Simulation summary

rev-vdW-DF2 gives ordered AlTe0.5Se0.5 (P-6m2) a heat of formation of -0.53 eV atom⁻¹.
DFT-PBE gives ordered Ge0.5Si0.5O2 (P21/c) (ε_[001] = +1%, uniaxial) a mean atomic volume of 8.9 Å3/atom.
PBE+D4 predicts that Si2N2O (Cmc21) (+2.4% biaxial strain in the (010) plane) has an E_strained − E_unstrained of 13.47 meV/atom and a ⟨σ_∥⟩ (tension positive) of 7.595 GPa.
SevenNet-0 (machine-learned potential) predicts that In2ScAlO6 (P-6m2) has an elastic stiffness coefficient c44 of 69.58 GPa, a Poisson's ratio (Hill) of 0.335, a longitudinal wave speed c_L in a polycrystal of 6.861 km s⁻¹, a speed of sound (shear waves, polycrystal) of 3.420 km s⁻¹ and a Debye temperature from elastic constants of 495.2 K.
DFT-PBE gives cubic perovskite lead hafnate an arithmetic mean of the Voigt and Reuss shear moduli of 85.94 GPa, a Young's modulus E in the Hill approximation of 219.8 GPa, an elastic stiffness coefficient c11 of 323.7 GPa, an elastic stiffness coefficient c12 of 86.37 GPa and an elastic stiffness coefficient c44 of 69.09 GPa.
DFT-PBE gives hafnium molybdenum oxide (HfMoO5) (Pm) ((001) in-plane biaxial strain of -1.5%) a computed direct band gap of 1.290 eV.
HSE06@PBE gives SnGe2SiO8 (P2/m) a computed VBM–CBM gap of 3.59 eV.
DFT (r2SCAN) gives CuPt-ordered In2PAs (R3m) (-0.5% uniaxial strain along [0001]) an E_strained − E_unstrained of 0.231 meV/atom and a longitudinal stress in uniaxial tension (+) or compression (−) of -0.524 GPa.
DFT-PBE gives Na2Ti2Sb2O (I4/mmm) (+2.4% biaxial strain in the (001) plane, other dimensions held) a density of states within about 0.2 eV of the Fermi energy of 0.515 states/eV per atom, a spin polarization near the Fermi level of -13.15 %, a maximum local spin moment of 0.251 μ_B, an E_strained − E_unstrained of 11.68 meV/atom and a ⟨σ_∥⟩ (tension positive) of 3.544 GPa.
DFT-PBE predicts that WTeO6 (P4mm) has a m_e* of 0.30 m0.
PBE+D3 gives ordered CdS0.5Se0.5 (R3m) (+1.5% (0001) biaxial strain, out-of-plane dimension fixed) a lowest zone-centre optic mode frequency (negative when imaginary) of 35.91 cm-1.
GFN1-xTB (tight binding) predicts that fluorite-type nickel disilicide ((001) in-plane biaxial strain of -1%) has a mean atomic volume of 15.0 Å3/atom. When unstrained NiSi2 (Fm-3m) is measured, the volume is 13.17 Å³/atom (diffraction).
DFT (LDA) gives Pb3CGe2 (P3m1) a mean atomic volume of 26.0 Å3/atom.
DFT-PBE predicts that ScPb2SbO6 (Fm-3m) (-1% biaxial strain in the (111) plane) (remark: doubtful: the cells may differ in a second way, such as a distortion that only some of them made, so their differences needn't come from the stated change) has a mean atomic volume of 13.7 Å3/atom.
DFT-PBEsol gives tungsten chromium aluminum nitride (W2CrAlN2) (P4mm) (-1.5% (001) biaxial strain, out-of-plane dimension fixed) a density of states within about 0.2 eV of the Fermi energy of 0.580 states/eV per atom, an E_strained − E_unstrained of 12.57 meV/atom and a ⟨σ_∥⟩ (tension positive) of -12.54 GPa.
DFT-PBE predicts that TlGaSe2 (I222) (+1% uniaxial strain along [010]) has a lattice constant a of 6.790 Å, a cell parameter along the b axis of 7.994 Å, a unit cell dimension c of 8.159 Å, a density ρ of 6.480 g/cm3, a ⟨d_NN⟩ of 2.719 Å and a smallest first-neighbour distance of gallium of 2.468 Å. Experiment gives unstrained TlGaSe2 (C2/c) a density of 6.4 g/cm³.
DFT-PBEsol predicts that LaSc2S4Br (P4/mmm) (remark: doubtful) has an ε_∞ (isotropic average) of 6.164 and a direction-averaged n(0) of 2.483.
DFT (LDA) gives orthorhombic silicon diselenide ((100) in-plane biaxial strain of +0.5%) a directional harmonic mean hole mass ⟨1/m_h*⟩⁻¹ of 1.109 m0, an E_strained − E_unstrained of 0.264 meV/atom and a ⟨σ_∥⟩ (tension positive) of 0.320 GPa.
DFT-PBE predicts that Ta3V8W (R3m) (-2.4% biaxial strain in the (0001) plane) has a lattice constant a of 4.897 Å, a unit cell dimension c of 25.26 Å, a density ρ of 10.77 g/cm3, a ⟨d_NN⟩ of 2.603 Å, a smallest first-neighbour distance of vanadium of 2.445 Å and a distance from V to its farthest first-shell neighbor of 2.557 Å.
DFT (r2SCAN) predicts that AuInSn3 intermetallic (Cc) (ε_[001] = -1%, uniaxial) has a density of states within about 0.2 eV of the Fermi energy of 0.379 states/eV per atom, an E_strained − E_unstrained of 0.379 meV/atom and a longitudinal stress in uniaxial tension (+) or compression (−) of -0.477 GPa.
PET-OMat-S (machine-learned potential) gives lead cadmium selenide (Pb4CdSe5) (I4/mmm) a bulk modulus B_0 of 42 GPa.
DFT-PBEsol gives cadmium indium aluminum oxide (CdInAlO4) (R3m) ((11-20) in-plane biaxial strain of -1.6%) (remark: doubtful) a directional harmonic mean hole mass ⟨1/m_h*⟩⁻¹ of 2.515 m0.
DFT-PBEsol predicts that calcium hafnium tin oxide (Ca2HfSnO6) (Amm2) (remark: doubtful) has a directional harmonic mean hole mass ⟨1/m_h*⟩⁻¹ of 1.605 m0.
DFT (r2SCAN) predicts that strontium palladium oxide (Sr2PdO3) (Immm) has a lowest zone-centre optic mode frequency (negative when imaginary) of -90.33 cm-1.
PBE+D3 gives lithium metagermanate (Cmc21) (remark: doubtful) a directional harmonic mean hole mass ⟨1/m_h*⟩⁻¹ of 2.798 m0.
DFT-PBE predicts that AgIn intermetallic (P4/mmm) ((100) in-plane biaxial strain of +0.5%) (remark: without LO-TO splitting) has a highest phonon wavenumber at q = 0 (without LO–TO splitting) of 123 cm-1.
DFT-PBEsol predicts that LiCr3O8 (Pnnm) (+1% uniaxial strain along [001]) (remark: not the ground state) has a maximum local spin moment of 2.084 μ_B, an E_strained − E_unstrained of 0.596 meV/atom and a longitudinal stress in uniaxial tension (+) or compression (−) of 1.700 GPa.
PBE+D3(BJ) predicts that InS (P-6m2) (+3% biaxial strain in the (0001) plane, other dimensions held) (remark: without LO-TO splitting) has a highest phonon wavenumber at q = 0 (without LO–TO splitting) of 270 cm-1. Experiment gives unstrained InS (Pnnm) a highest zone-centre phonon of 317.6 cm⁻¹ (single crystal, 300 K, Raman scattering).
PET-OMAD-S (machine-learned potential) gives Sc4GaAl3N8 (Pm) (remark: without LO-TO splitting) a highest phonon wavenumber at q = 0 (without LO–TO splitting) of 758 cm-1.
rSCAN predicts that tantalum phosphide (P-6m2) has a density of states within about 0.2 eV of the Fermi energy of 0.141 states/eV per atom.
DFT-PBE gives manganese ruthenium arsenide (MnRuAs) (P-62m) ((0001) in-plane biaxial strain of +3%) a density of states within about 0.2 eV of the Fermi energy of 0.581 states/eV per atom, a spin polarization near the Fermi level of -71.11 % and a maximum local spin moment of 3.558 μ_B.
DFT (r2SCAN) predicts that Ru4GeSi3 (R3) (-1.5% biaxial strain in the (0001) plane) has a computed VBM–CBM gap of 0.21 eV.